Computed values

cesium niobate (CsNbO3) (P4mm)
functional: DFT-PBEsol
lowest Γ-point phonon frequency excluding acoustic modes (imaginary reported as negative): 88.64 1/cm
orientationally averaged electronic relative permittivity ε_r,∞: 4.322
directionally averaged lattice thermal conductivity κ_L at 300 K: 3.479 W m-1 K-1
phonon thermal conductivity perpendicular to the c-axis at 300 K: 4.340 W m-1 K-1
c-axis lattice thermal conductivity at 300 K: 1.756 W m-1 K-1
directionally averaged lattice thermal conductivity at 300 K without isotope scattering: 3.482 W m-1 K-1

AlGa3S4F4 (P3m1)
functional: rVV10
elastic stiffness coefficient c33: 40.94 GPa
elastic stiffness coefficient c44: 11.51 GPa
maximum zone-centre phonon frequency ω_max of the modelled cell: 775.1 1/cm
formation energy referenced to the P3m1 phases of GaSF and AlSF: 0.852 meV/atom
Poisson's ratio ν_H in the Hill approximation: 0.280

Sr3ZnN (Pm-3m)
functional: mBEEF
formation energy per atom: -0.36 eV per atom

MgCu2GeTe3Se (Cm)
functional: DFT-HSE06
formation energy per atom: -0.45 eV per atom

Au4In7Cu (P-43m)
functional: DFT-HSE06
lowest Γ-point phonon frequency excluding acoustic modes (imaginary reported as negative): 38.77 1/cm

CsRbHCl (R3m)
functional: LC-ωPBE
lowest Γ-point phonon frequency excluding acoustic modes (imaginary reported as negative): 48.98 1/cm

CsKNa2Te2 (P-3m1)
functional: DFT-PBEsol
directional harmonic mean hole mass ⟨1/m_h*⟩⁻¹: 0.609 m_0
G_H: 10.64 GPa
E_Hill: 26.04 GPa
elastic stiffness coefficient c11: 36.68 GPa
elastic stiffness coefficient c12: 10.88 GPa

Ni8Sn (I4/mmm)
functional: DFT-r2SCAN
net magnetic moment μ: 0.46 μB/atom

Ti2Mo2S5Te3 (P3m1), +0.75% uniaxial strain along [1-100]
functional: r²SCAN+D3(BJ)-ATM
calculated band gap: 0.00 eV

Ti4ZrS5Se5 (P3m1)
functional: HSE06+D3(BJ)
remark: doubtful: it includes the strain energy of another functional's geometry
formation energy per atom: -1.46 eV per atom

iron monoaluminide (FeAl) (Imma)
functional: DFT-HSE06
remark: doubtful: it relaxed to a cell whose proportions differ from the given one's by over 8%
average volume per atom: 13.3 Å^3/atom
measured: FeAl (Pm-3m): volume 12.32 Å³/atom (diffraction)

Ag2SiSeTe2 (Cmc21)
functional: DFT-r2SCAN
directional harmonic mean hole mass ⟨1/m_h*⟩⁻¹: 0.594 m_0

CuFe2IO6 (R3)
functional: DFT-HSE06
remark: without LO-TO splitting
top zone-centre optical mode: 714 1/cm

BeO (P42/mnm), +4.5% biaxial strain in the (110) plane, other dimensions held
functional: DFT-HSE06
calculated band gap: 8.16 eV
measured: unstrained BeO (P63mc): band gap 10.6 eV

Ga3AlP2N2 (Pm)
functional: TM
formation energy per atom: -0.44 eV per atom

scheelite-type scandium vanadate (I41/a), -0.75% biaxial strain in the (001) plane
functional: DFT-PBEsol
remark: without LO-TO splitting
top zone-centre optical mode: 830 1/cm
measured: unstrained ScVO4 (I41/a): highest zone-centre phonon 826.1 cm⁻¹ (powder, Raman)